Calculated properties

Within PET-OMAD-S (machine-learned potential), bcc K (pressure: 4 GPa) is found to have a volume of 43 Å³ per atom. As measured, K (Im-3m) at ambient pressure has a volume of 71.77 Å³/atom (66 K, diffraction).
Within PET-OMAD-S (machine-learned potential), Ge5Si [P3m1, #156] ((11-20)-plane biaxial strain: +2.25%) is found to have a volume of 23 Å³ per atom.
Within LDA, HfSnTe4 [I-4, #82] is found to have a volume of 34 Å³ per atom.
Within PBEsol, Ga2AlP3 [Imm2, #44] is found to have a volume of 20 Å³ per atom.